Calculated properties

According to r2SCAN, TlPF6 (R-3) (remark: doubtful: two programs disagree under PBEsol) has a lattice constant a of 7.329 Å.

According to r2SCAN, GaAl5P6 (P-4m2) (remark: without LO-TO splitting) has a maximum zone-center phonon frequency (no LO-TO splitting) of 491 cm-1.

At the HSE06 level, TaNi2Si2 (No. 139) shows a C33 of 342.6 GPa, a C44 of 102.0 GPa, a Hill-averaged Poisson ratio of 0.314, a polycrystalline longitudinal elastic wave velocity vl of 6.078 km s⁻¹, a transverse sound velocity vt of the polycrystalline aggregate of 3.163 km s⁻¹ and a θD from elastic constants of 452.9 K.

According to PBEsol, LiBrF2 (No. 194) has an E_form of -1.72 eV per atom.

According to SevenNet-l3i5 (machine-learned potential), PtAgCu (No. 156) has a C44 of 29.49 GPa, a Hill-averaged Poisson ratio of 0.378, a polycrystalline longitudinal elastic wave velocity vl of 4.187 km s⁻¹, a transverse sound velocity vt of the polycrystalline aggregate of 1.854 km s⁻¹ and a θD from elastic constants of 251.2 K.

At the BEEF-vdW level, Hf8Ga2SiGe (No. 89) shows an atomic volume of 19.5 Å3/atom.

At the HSE06 level, defect chalcopyrite zinc aluminum telluride shows a computed VBM–CBM gap of 2.51 eV.

At the MACE-MPA-0 (machine-learned potential) level, Ag2ZnGa2 (No. 164) (remark: without LO-TO splitting) shows a maximum zone-center phonon frequency (no LO-TO splitting) of 178 cm-1.

According to PBEsol, Na2HfSO6 (No. 148) has a C33 of 302.6 GPa, a C44 of 90.85 GPa, a Hill-averaged Poisson ratio of 0.264, a polycrystalline longitudinal elastic wave velocity vl of 7.240 km s⁻¹, a transverse sound velocity vt of the polycrystalline aggregate of 4.101 km s⁻¹ and a θD from elastic constants of 629.1 K.

At the MS-PBEl level, WInO4 (No. 65) (+1% isotropic strain within the (001) plane) shows a mean density of states in a window of roughly ±0.2 eV centred on EF of 0.197 states/eV per atom, a total energy per atom referenced to zero strain of 2.001 meV per atom and a mean in-plane normal stress in the tension-positive convention of 2.924 GPa.

According to LDA, ZnAg5 (No. 123) has a K0 of 136 GPa.

According to r2SCAN, LaYTl2Te3S (No. 6) (remark: doubtful) has an effective mass of electrons of 0.78 m0.

According to r2SCAN, Li2BaAsP (No. 107) has an isotropic average of the lattice thermal conductivity tensor at 300 K of 4.891 W/m-K, a lattice contribution to the thermal conductivity normal to the c axis at 300 K of 5.326 W/m-K, a lattice thermal conductivity in the c direction at 300 K of 4.019 W/m-K and an isotopically pure lattice thermal conductivity κ_pure at 300 K, averaged over x, y and z of 4.980 W/m-K.

At the HSE06 level, Al5Bi2AsSe3 (No. 25) shows a ρ of 4.624 g/cm3, an avg. NN distance rNN of 2.457 Å, a lattice constant a of 4.137 Å, a b-axis lattice constant of 12.51 Å, a length of lattice vector c of 6.003 Å and a mean bond length at the As site for 4-fold coordination of 2.485 Å.

According to PBEsol, Au5Cd (P-62m) (remark: without LO-TO splitting) has a maximum zone-center phonon frequency (no LO-TO splitting) of 151 cm-1.

At the PBEsol level, B2 nickel monoaluminide shows an atomic volume of 11.7 Å3/atom. In the lab, it shows a volume of 11.96 Å³/atom (diffraction).